Simulation summary

According to LAK, Pb₂MgIrO₆ (lead magnesium iridium oxide) (space group Fm-3m) has a DOS within ~0.2 eV of EF of 0.616 states/eV per atom. According to PBE, Sn₉Si₃O₁₆ (space group C222) (remark: doubtful) has a harmonic average of the effective mass of holes over crystal directions of 1.690 m_0. At the RPBE level, a freestanding sheet of VW₂S₄Se₂ shows an E_f of -0.7 eV atom⁻¹. When ZrSiO4 (I41/amd) is measured, the volume is 10.99 Å³/atom (diffraction). According to MACE-MPA-0 (machine-learned potential), zirconium silicate (ZrSiO₄) (space group F-43m) has a mean atomic volume of 24 Å3/atom. According to GFN1-xTB (tight binding), SnSi₃ (tin silicide) (space group R3m) (remark: without LO-TO splitting) has a highest Γ-point phonon frequency of 458 cm⁻¹. At the revTPSS level, Mn2NCl (space group P3m1) (spins alternating (11-20) planes) shows a DOS within ~0.2 eV of EF of 0.254 states/eV per atom and a largest on-site spin moment of 3.515 μ_B. At the MACE-MPA-0+D3(BJ) (machine-learned potential) level, CdCl2 (space group R-3m) (+4.5% shear strain between [1-100] and [0001]) shows a ΔE vs. the undeformed cell of 0.667 meV atom⁻¹ and a σ_shear of 0.191 GPa. At the GLLB-SC level, Sc₂GaAlO₆ (scandium gallium aluminum oxide) (space group P-6m2) (under an applied pressure of 12 GPa) shows an average electron effective mass of 0.67 m_0. At the PBE level, vanadium aluminum carbide MAX phase (space group P6₃/mmc) (uniaxial strain ∥ [0001]: +2%) shows a DOS within ~0.2 eV of EF of 0.566 states/eV per atom. At the PBE level, Pt₂NCl (space group P-4m2) ((001)-plane biaxial strain: +1.6%) shows a ΔE vs. the undeformed cell of 3.127 meV atom⁻¹ and a mean in-plane stress σ∥ (positive = tensile) of 2.091 GPa. According to PBE, Ge3Si3N8 (space group R-3m) (+1.5% biaxial strain in the (0001) plane, other dimensions held) has a calculated E_gap of 1.6 eV. According to LDA, YSc₂AlN₄ (yttrium scandium aluminum nitride) (space group C2/m) (+2% biaxial (100) strain at constant perpendicular cell length) has a calculated smallest valence-to-conduction band gap at the same k-point of 1.219 eV.